First-principles data

Calculations on Ga$_{3}$BN$_{2}$P$_{2}$ (space group P3m1) with DFT-HSE06 yield a DOS within ~0.4 eV of E$_{F}$ of 0.033 states/eV per atom.
With DFT-r2SCAN, we obtain for HfTa$_{4}$C$_{3}$N (space group Cm) a crystal density of 14.28 g/cm^3, an average nearest-neighbor distance ⟨d$_{NN}$⟩ of 2.152 Å, a length of lattice vector a of 9.969 Å, a lattice parameter b of 4.453 Å, a c lattice constant of 7.046 Å and a conventional unit-cell parameter β of 134.9 deg.
With HSE03, we obtain for GdCu2Ge2 (space group I4/mmm) a net magnetization of 1.41 Bohr magnetons per atom.
With DFT-HSE06, we obtain for CsKNa$_{2}$Te$_{2}$ (space group P4mm) a calculated largest spacing between adjacent energy levels near the Fermi level of 2.674 eV and a calculated E$_{gap}$ (HOMO-LUMO) of 2.674 eV.
Calculations on YPt$_{3}$P (space group I4mm) with r2SCAN-L yield a DOS within ~0.4 eV of E$_{F}$ of 0.423 states/eV per atom.
Calculations on the (11$\bar{2}$0) face of TiTa$_{6}$Nb$_{2}$ (space group P$\bar{3}$m1) (4.6 Å thick) with DFT-r2SCAN yield a DOS within ~0.2 eV of E$_{F}$ of 1.413 states/eV per atom.
Calculations on a Co substitutional on Mg (CoMg) (4-fold site) in β′-Mg$_{9}$Si$_{5}$ (substitution level 1/18) with DFT-PBEsol yield a DOS within ~0.4 eV of E$_{F}$ of 0.298 states/eV per atom.
With AM05, we obtain for the (010) face of Ni$_{5}$Si (space group Cmmm) (20.4 Å thick) a net magnetization of 0.09 Bohr magnetons per atom.
Calculations on the (100) face of LaTaGe (space group P4/nmm) (8.1 Å thick) with DFT-HSE06 yield a calculated band gap of 0.00 eV.
With DFT-HSE06, we obtain for a Si substitutional on Zn (SiZn) in chalcopyrite-type zinc germanium diphosphide (substitution level 1/8) (remark: doubtful: it includes the strain energy of another functional's geometry) a ΔE$_{sub}$ of 2.52 eV.
With DFT-HSE06, we obtain for the (010) face of Ba$_{2}$InPbP (space group P2$_{1}$/m) (9.5 Å thick) (remark: doubtful: this k-mesh is coarse for a metal) a VBM depth below vacuum of 3.34 eV.
Calculations on Hf$_{3}$TiAu$_{4}$ (space group Fmm2) with MACE-MPA-0 (machine-learned potential) (remark: doubtful: the cell and its end members may not have kept one structure) yield a formation energy referenced to the Pmma phases of TiAu and HfAu of 4.891 meV atom⁻¹.
Calculations on the (11-20) surface of KScO2 (space group P63/mmc) (8.0 Å film) with SG4 yield a calculated direct band gap of 2.204 eV.
Calculations on a Pb_Mg center (next to 12 Mg) in Mg14YMn (space group P-6m2, hexagonal) (1 of 42 replaced) with optB88-vdW yield a DOS within ~0.4 eV of E$_{F}$ of 0.580 states/eV per atom, a spin polarisation of the electronic states near the Fermi level of -17.96 %, a total spin magnetic moment of the cell of 12.35 μB and a largest local spin magnetic moment μ$_{spin}$ of 3.707 μB.
With SevenNet-l3i5 (machine-learned potential), we obtain for a neutral vacant Ga site (VGa) (next to 1 As and 3 P) in Ga$_{3}$P$_{2}$As (space group Pmn2$_{1}$) (24-atom cell, chemical potentials of the pure elements) a formation energy E$_{f}$ of 2.98 eV.
Calculations on a neutral vacant Cd site (VCd) in CdZnS$_{2}$ (space group P$\bar{4}$m2) (32 atoms per supercell) with DFT-PBEsol (remark: doubtful) yield a total spin magnetic moment of the cell of 0.354 μB and a largest local spin magnetic moment μ$_{spin}$ of 0.033 μB.
As measured, Fe3Si (Fm-3m) has an ordered moment of 1.2 μB (for Fe). Calculations on triiron silicide (space group Fm$\bar{3}$m) with r2SCAN-L yield a DOS within ~0.4 eV of E$_{F}$ of 0.817 states/eV per atom, a spin polarisation of the electronic states near the Fermi level of -14.02 % and a largest local spin magnetic moment μ$_{spin}$ of 2.529 μB.
With DFT-r2SCAN, we obtain for IrRu8 (space group C2/m) a volume of 13.7 Å³/atom.
With DFT-r2SCAN, we obtain for a neutral vacant Si site (VSi) in LaAu$_{6}$Si$_{2}$ (space group P4/mmm) (36 atoms per supercell) a DOS within ~0.4 eV of E$_{F}$ of 0.321 states/eV per atom.
Calculations on Zr$_{2}$WTiTe$_{8}$ (space group C2/m) with rev-vdW-DF2 yield a DOS within ~0.4 eV of E$_{F}$ of 0.571 states/eV per atom.
Experimentally, bulk Cd5SeTe4 (alloy, F-43m) has a band gap of 1.43 eV (photoluminescence). With PBEsol+D3, we obtain for the (010) face of Cd$_{5}$SeTe$_{4}$ (space group Imm2) (11.3 Å thick) a calculated direct band gap of 1.264 eV.
With rVV10, we obtain for a neutral vacant Si site (VSi) (next to 4 Ge) in Sn$_{2}$Si$_{4}$CGe$_{5}$ (space group R3) (24 atoms per supercell) a DOS within ~0.4 eV of E$_{F}$ of 0.254 states/eV per atom.
With DFT-PBEsol, we obtain for Ni$_{2}$HfGe$_{2}$ (space group I4/mmm) a DOS within ~0.4 eV of E$_{F}$ of 0.606 states/eV per atom.
Calculations on the (001) face of TiVGe (space group P4/nmm) (21.0 Å thick) with BLYP (remark: doubtful: it includes the strain energy of another functional's geometry) yield a specific surface energy of 1.54 J/m^2.
Calculations on the (100) face of Ag$_{2}$CuSbSe$_{4}$ (space group I$\bar{4}$2m) (14.3 Å thick) with DFT-HSE06 yield a calculated band gap of 0.00 eV.
Calculations on Zr5Ru (space group P4/mmm) with r2SCAN+SOC yield a DOS within ~0.4 eV of E$_{F}$ of 1.062 states/eV per atom.
Calculations on Sc substituting for W in WV2O6 (space group P42/mnm) (1 in 4) with DFT-PBEsol yield a ΔE$_{sub}$ of -3.92 eV.
Calculations on a Ga substitutional on Ge (GaGe) in Ba$_{2}$IrPtGe (space group P4/nmm) (12.5% Ga substitution) with HISS yield a DOS within ~0.4 eV of E$_{F}$ of 0.295 states/eV per atom.
Calculations on a neutral S-on-Te antisite defect (STe) in MgCdSTe (space group Pmm2) (32-atom cell, chemical potentials of the pure elements) with PET-OMat-S (machine-learned potential) yield a formation energy E$_{f}$ of -0.71 eV.
With DFT-HSE06, we obtain for a Hf substitutional on Gd (HfGd) in GdH$_{2}$O$_{2}$Cl (space group P2$_{1}$/m) (substitution level 1/4) (remark: doubtful: it includes the strain energy of another functional's geometry) a ΔE$_{sub}$ of 3.10 eV.
With DFT-r2SCAN, we obtain for the (100) surface of V7Rh (space group I4/mmm) (6.3 Å film) an E$_{vac}$ − E$_{F}$ of 4.76 eV.
Experiment gives undoped Bi2Ti4O11 (monoclinic, C2/c) an optical gap of 3.24 eV (powder, UV-Vis diffuse reflectance). With DD-PBE0, we obtain for V substituting for Ti (site 2 of 2) in Bi2Ti4O11 (space group C2/m) (1 in 8) (remark: doubtful) a calculated largest spacing between adjacent energy levels near the Fermi level of 2.282 eV.